When Cd5SSeTe3 (Cm) (+3% biaxial strain in the (001) plane) is calculated with PBE0, the calculated smallest direct gap is 1.845 eV.
When tetragonal CdHgMgPbSe$_4$ (I$\bar{4}$) (pressurized to 3 GPa) is calculated with vdW-DF2, the volume is 31.7 Å³/atom.
We ran GGA-PBEsol on tetragonal Hg$_2$MgTe$_4$Zn (I$\bar{4}$) and found that its minimum optical phonon frequency ω$_{min}$ at the Γ point (imaginary modes negative) is 26.25 1/cm.
When tetragonal MnSn$_2$ (I4/mmm) is calculated with HSE (remark: not the ground state; doubtful: it relaxed to a cell whose proportions differ from the given one's by over 8%), the net spin moment is 1.42 Bohr magnetons per atom.
When monoclinic ordered GaTe$_{0.625}$Se$_{0.375}$ (Pm) (Pm-ordered, unlike-pair fraction 47%) is calculated with AK13 (remark: doubtful: the result may owe much to the strain of another method's geometry), the calculated smallest direct gap is 1.362 eV.
When tetragonal CoHf$_5$Os$_4$ (P4/mmm) (ε$_{biax}$ = -3% in the (001) plane) is calculated with GGA-PBEsol (remark: doubtful), the net spin moment is 0.10 Bohr magnetons per atom.
When LaFeO3 (Imma) is calculated with vdW-DF2, the net spin moment is 0.74 Bohr magnetons per atom. When LaFeO3 (orthorhombic perovskite, Pnma) is measured, the saturation moment per atom is 0.0088 μB (single crystal, in a saturating field, weak ferromagnetic moment of canted antiferromagnet, bulk).
We ran r²SCAN+D3(BJ) on triclinic C$_{26}$H$_{26}$F$_2$N$_2$S$_3$ (P$\bar{1}$) (remark: doubtful) and found that its harmonic mean of the directional hole effective masses is 2.783 mₑ.
We ran PET-OMat-S (machine-learned potential) on L10 FePt (P4/mmm) and found that its E$_f$ is -0.24 eV per atom. As measured, FePt (P4/mmm) has a formation enthalpy of -45.9 kJ/mol (give or take 0.02).
When orthorhombic F$_6$NO$_2$V (Cmmm) (pressurized to 1 GPa) is calculated with rev-vdW-DF2, the volume is 11.9 Å³/atom.
We ran PET-MAD-S 1.6 (machine-learned potential) on monoclinic Ge$_2$HfN$_8$Si$_3$ (Cc) and found that its E$_f$ is -0.96 eV per atom.
We ran PET-MAD-S 1.6 (machine-learned potential) on rhombohedral Cl$_2$GeSc$_2$ (R$\bar{3}$m) (remark: doubtful: it includes the strain energy of another functional's geometry) and found that its E$_f$ is -1.75 eV per atom.
We ran optB86b-vdW on hexagonal Hf$_3$In (P6$_3$/mmc) (remark: without LO-TO splitting) and found that its highest-frequency Γ mode without LO–TO splitting is 161 1/cm.
We ran PET-MAD-S 1.6+D3(BJ) (machine-learned potential) on monoclinic C$_5$H$_5$I$_3$GaN (P2$_1$/c) (constrained to the C$_5$H$_5$Br$_3$GaN lattice) and found that its bulk modulus B$_0$ is 21 GPa.
When Cu2MnGa (Fm-3m) is calculated with GGA-PBEsol, the volume is 12.6 Å³/atom.
We ran GGA-PBEsol on LaMn2SiN (Cmcm) (+0.75% uniaxial strain along [100]) and found that its net spin moment is 0.00 Bohr magnetons per atom.
When NpSi2 (C2/c) (+1.2% uniaxial strain along [010]) is calculated with LDA, the net spin moment is 0.00 Bohr magnetons per atom.
We ran LDA (VWN) on tetragonal SbSrZr (I4/mmm) (ε$_{biax}$ = +1.2% in the (001) plane) and found that its density of states N(E) averaged over approximately E$_F$ ± 0.2 eV is 1.028 states/eV per atom.
We ran HSE on tetragonal GaMoRh$_6$ (P4/mmm) (+1.2% uniaxial strain parallel to [100]) and found that its calculated bandgap is 0.00 eV.
When rhombohedral ClHSTi (R3m) (ε$_{biax}$ = +0.8% in the (0001) plane) is calculated with rVV10, the volume is 15.2 Å³/atom.
We ran GGA-PBEsol on tetragonal AlO$_8$ScTa$_2$ (I$\bar{4}$) and found that its E$_f$ is -3.09 eV per atom.
When trigonal CaS$_3$Sn$_2$ (P$\bar{3}$m1) (pressurized to 1.5 GPa) is calculated with HSE, the volumetric strain is -2.442 %.
When SrLaPSe (R3m) is calculated with HSE, the electron band mass is 0.36 mₑ.
We ran GGA-PBEsol on hexagonal Hf$_2$N$_2$Se (P6$_3$/mmc) and found that its calculated smallest direct gap is 1.810 eV.